Calculated properties

As measured, unstrained PbHfS3 (Pnma) has a volume of 23.40 Å³/atom (diffraction). PbHfS₃ in Pnma, No. 62 (-1.5% [010] uniaxial strain) was studied in GGA-PBE, where its volume equals 25 Å3/atom.

SnGe in Imm2, No. 44 (+1.2% [010] uniaxial strain) was studied in GFN1-xTB (tight binding), where its strain energy per atom equals 0.659 meV per atom and its σ (uniaxial, tension positive) equals 0.683 GPa.

In the lab, FeBr2 (P-3m1) shows a saturation moment per atom of 1.416 μB (in a saturating field, 4.2 K, magnetization above the metamagnetic transition at 3.15 T). Within LDA (VWN), CdI2-type FeBr2 in P-3m1 is found to have a net spin moment of 1.3 Bohr magnetons per atom.

In₈P₇As in Cm, No. 8 was studied in HSE06@PBE, where its computed lowest direct bandgap equals 1.227 eV.

Experimentally, Nb2O5 (orthorhombic T-phase, Pbam) has a band gap of 3.42 eV (powder, UV-vis spectroscopy). Within PBE0+D3(BJ), Nb₂O₅ in Pmmn, No. 59 is found to have a computed lowest direct bandgap of 5.144 eV.

Measurements on unstrained Bi2Te2Se (R-3m) find a highest zone-centre phonon of 157.7 cm⁻¹ (8 K, Raman scattering). Bi₂Te₂Se in R3̄m, No. 166 (-4.5% equibiaxial strain in (0001)) was studied in SevenNet-0+D3(BJ) (machine-learned potential) (remark: without LO-TO splitting), where its maximum zone-center phonon frequency (no LO-TO splitting) equals 154 cm⁻¹.

Within GGA-PBEsol, CdMnSSe in R3m, No. 160 (remark: not the ground state) is found to have a net spin moment of 1.2 Bohr magnetons per atom.

W₂Mo₂STe₇ in Cm, No. 8 was studied in GGA-PBE, where its m_h* (harmonic average over directions) equals 2.409 m0.

Within GGA-PBEsol, Mg₄SnGe in P4/mmm, No. 123 is found to have a ρ of 3.406 g cm⁻³, a mean nearest-neighbour (NN) spacing of 2.812 angstrom, a cell parameter a of 4.631 angstrom, a lattice constant c of 6.559 angstrom and an average of the 8 shortest interatomic distances from the Sn site of 2.876 angstrom.

CdSnN₂ in P4̄m2, No. 115 was studied in PBE+D3 (remark: without LO-TO splitting), where its maximum zone-center phonon frequency (no LO-TO splitting) equals 544 cm⁻¹.

Ba₂NiSn₂O₇ in P1, No. 1 was studied in PBE+U, where its largest local magnetic moment (spin contribution) equals 1.800 μB.

Within GGA-PBE, Ba₂TiTaO₆ in P4/mmm, No. 123 (+1% equibiaxial strain in (001)) is found to have a density of electronic states g(E) within roughly 0.2 eV on either side of the Fermi level of 0.226 states/eV per atom.

Within PBE+U, PtCrO₃ in R3̄, No. 148 is found to have a ΔE_f of -1.3 eV atom⁻¹.

MgMnSc₄Se₈ in F4̄3m, No. 216 was studied in PBE+U, where its net spin moment equals 0.4 Bohr magnetons per atom.

Within GFN1-xTB (tight binding), GeSi₃ in Cm, No. 8 (+1% uniaxial deformation along [100], cell otherwise fixed) (remark: doubtful) is found to have a m_e* of 0.38 m0.

In the lab, CuBr (cubic, F-43m) shows a band gap of 2.94 eV (300 K, direct). Within PBE0, CuBr-IV in P4/nmm is found to have a computed electronic band gap of 2.6 eV.